{"compound": "AlAgIrZr", "space_group": "F-43m, cubic", "method": "PBEsol", "cell volume per atom [A^3/atom]": 16.5}
{"compound": "InY2Si", "space_group": "Amm2, orthorhombic", "method": "PBEsol", "cell volume per atom [A^3/atom]": 24.2}
{"compound": "PNO", "space_group": "Cc", "system": "+1.5% biaxial strain in the (001) plane", "method": "PET-OMAD-S (machine-learned potential)", "cell volume per atom [A^3/atom]": 13.0}
{"compound": "GeSb2Se2Te2", "space_group": "R-3m", "method": "optPBE-vdW", "cell volume per atom [A^3/atom]": 28.5}
{"compound": "Rh3AsP", "space_group": "I2_12_12_1, orthorhombic", "system": "+0.8% equibiaxial strain in (100)", "method": "r2SCAN", "cell volume per atom [A^3/atom]": 14.7}
{"compound": "HgZn3SSe3", "space_group": "Cm", "method": "HSE06", "cell volume per atom [A^3/atom]": 23.7}
{"compound": "GaAl3P2Bi2", "space_group": "R3m", "system": "-0.75% biaxial strain in the (0001) plane", "method": "PBEsol", "cell volume per atom [A^3/atom]": 25.4}
{"compound": "BaZnBiBr", "space_group": "R-3m", "method": "optB88-vdW", "cell volume per atom [A^3/atom]": 34.4}
{"compound": "Ga2AlN2As", "space_group": "P3m1", "method": "PBEsol", "cell volume per atom [A^3/atom]": 14.3}
{"compound": "In2CuAuTe4", "space_group": "I-4, tetragonal", "method": "r2SCAN+D3(BJ)", "cell volume per atom [A^3/atom]": 31.2}
{"compound": "TaNiCu2", "space_group": "P4/mmm", "method": "HSE06", "cell volume per atom [A^3/atom]": 13.0}
{"compound": "Ti2MoZrSi4", "space_group": "Pm, monoclinic", "method": "optPBE-vdW", "cell volume per atom [A^3/atom]": 15.6}
{"compound": "SnIn2S", "space_group": "I-42d, tetragonal", "system": "-1.5% equibiaxial strain in (001)", "method": "LDA", "cell volume per atom [A^3/atom]": 29.2}
{"compound": "Nb2TiCN2", "space_group": "Cm, monoclinic", "method": "r2SCAN", "cell volume per atom [A^3/atom]": 10.7}
{"compound": "CuO", "space_group": "F-43m", "observed": "CuO (C2/c): volume = 9.85 Å³/atom (diffraction)", "method": "MACE-MPA-0 (machine-learned potential)", "cell volume per atom [A^3/atom]": 11.6}
{"compound": "IrPbLiH6", "space_group": "F-43m, cubic", "method": "PBEsol", "cell volume per atom [A^3/atom]": 10.5}
{"compound": "LiAlSi", "space_group": "F-43m", "observed": "volume = 17.38 Å³/atom (diffraction)", "method": "PBEsol", "cell volume per atom [A^3/atom]": 17.1}
{"compound": "SnAs3", "space_group": "Pmm2, orthorhombic", "method": "r2SCAN", "cell volume per atom [A^3/atom]": 23.3}
{"compound": "Rh3CoO8", "space_group": "R-3m, rhombohedral", "method": "r2SCAN+rVV10", "cell volume per atom [A^3/atom]": 10.9}
{"compound": "In7N3As3Sb", "space_group": "Imm2, orthorhombic", "system": "[001] axis strained uniaxially by -1.6%", "method": "PBEsol", "cell volume per atom [A^3/atom]": 22.6}
{"compound": "HgZn2SeTe2", "space_group": "Imm2", "system": "-0.5% uniaxial strain along [010]", "method": "HISS", "cell volume per atom [A^3/atom]": 28.4}
{"compound": "InBP2", "space_group": "Pmc2_1, orthorhombic", "method": "PBEsol", "cell volume per atom [A^3/atom]": 17.4}
{"compound": "In2Ag2MgBa", "space_group": "P-3m1, trigonal", "method": "PET-MAD-S 1.6 (machine-learned potential)", "cell volume per atom [A^3/atom]": 26.4}
{"compound": "trigonal NbLiO3", "system": "[0001] axis strained uniaxially by +1.2%", "observed": "unstrained NbLiO3 (R3c): volume = 10.62 Å³/atom (293 K, diffraction)", "method": "PET-OMat-S (machine-learned potential)", "cell volume per atom [A^3/atom]": 11.1}